{"formula": "D022 TaAl3", "case": "(001) biaxial strain, ε = -1%", "xc": "HSE06 hybrid DFT", "average volume per atom [Å³/atom]": 15.4, "experiment": "unstrained TaAl3 (I4/mmm): volume 15.75 Å³/atom (293 K, diffraction)"}
{"formula": "Li2MgGeSeS3", "sg": "P1", "xc": "r2SCAN+SOC", "E_f [eV per atom]": -1.18}